Calculated properties

* thallium(III) fluoride in #5, NSP calculation: r2SCAN+rVV10 volume 12.4 Å³ per atom [measured: TlF3 (Pnma): volume = 12.25 Å³/atom (diffraction)]
* CeNbCo7 in R-3m: DFT-PBE volume 13.3 Å³ per atom